[PBE] Ga2PAs (P3m1): length of lattice vector a = 3.965 Å, cell parameter along the c axis = 6.531 Å
[PBEsol] C1b MnPtSb, Ga substituting for Sb, 1 in 8: length of lattice vector a = 6.099 Å, mean dopant–neighbour distance over the 4 closest atoms = 2.596 Å, atomic volume change ΔΩ/Ω0 = -2.002 %
[PBE] C1 Ca1 F1 K1 O3 (No. 187): length of lattice vector a = 5.160 Å, cell parameter along the c axis = 4.502 Å, density = 2.530 g/cc, mean nearest-neighbour (NN) spacing = 1.785 Å, minimum distance between any two atoms = 1.295 Å [measured: a = 5.101, c = 4.455 Å (295 K, diffraction)]
[PBEsol] Pt1 Si4 Ti2 Zr1 (No. 6), Ge substituting for Si (site 1 of 4), 1 in 16: length of lattice vector a = 5.166 Å, cell parameter along the b axis = 3.781 Å, cell parameter along the c axis = 6.277 Å, mean dopant–neighbour distance over the 10 closest atoms = 2.677 Å, atomic volume change ΔΩ/Ω0 = 0.536 %
[PBEsol] Al1 B1 N2 (No. 156): length of lattice vector a = 2.851 Å, cell parameter along the c axis = 4.669 Å, density = 3.324 g/cc, mean nearest-neighbour (NN) spacing = 1.641 Å, average nearest-neighbor distance around Al (CN = 4) = 1.824 Å
[PBE] Ge1 Pb1 (No. 216), C substituting for Ge, 1 in 16: length of lattice vector a = 6.381 Å, mean dopant–neighbour distance over the 4 closest atoms = 2.408 Å, atomic volume change ΔΩ/Ω0 = -3.125 %
[PBEsol] TiCo2Al2 (I4mm), Ge substituting for Al (8-fold site), 10% Ge: length of lattice vector a = 2.798 Å, cell parameter along the c axis = 15.93 Å, mean dopant–neighbour distance over the 8 closest atoms = 2.428 Å, atomic volume change ΔΩ/Ω0 = 0.093 %
[PBE] As2 Br3 Cu6 P3 (No. 146): length of lattice vector a = 11.74 Å, cell parameter along the c axis = 7.697 Å